DFT results

- cubic CaZn2La (Fm-3m): HSE06 formation energy -0.31 eV/atom
- orthorhombic RuWCN (Pmn2_1): HSE06 (remark: doubtful: it includes the strain energy of another functional's geometry) formation energy 0.13 eV/atom
- orthorhombic ReFeB2 (Amm2): optB88-vdW+SOC net magnetic moment 0.38 μB/atom
- monoclinic NaLaSeS (C2/m): r2SCAN mean electronic relative permittivity 5.049, long-wavelength refractive index (mean over directions) 2.247
- hexagonal sodium antimonide, at p = 2 GPa: r2SCAN volume 26.8 Å³/atom; vs measured: Na3Sb (P63/mmc) at ambient pressure: volume = 29.48 Å³/atom (diffraction)
- rhombohedral NiAuIn2 (R3m), at the lattice parameters of NiAuAg2: PBEsol (remark: without LO-TO splitting) highest zone-center phonon frequency 288 cm-1
- orthorhombic Cd3S2Se (Cmc2_1): Stillinger-Weber (force field) volume 25.7 Å³/atom
- cubic CsK2Bi (Fm-3m): HSE06 calculated band gap 0.93 eV
- YAu5 (P-62m): r2SCAN density 15.57 g/cm³, mean distance to the nearest neighbour 2.960 Å, lattice constant a 5.134 Å, lattice constant c 5.015 Å, mean distance from the Y site to its 12 nearest neighbours 3.003 Å
- tetragonal RbCsSe (P4/nmm): HSE06 volume 44.3 Å³/atom
- thortveitite-type magnesium pyrophosphate: r2SCAN (remark: without LO-TO splitting) highest zone-center phonon frequency 1142 cm-1
- NaAgF6 (R-3), +1% uniaxial strain along [1-100]: r2SCAN mean transverse strain -0.305 %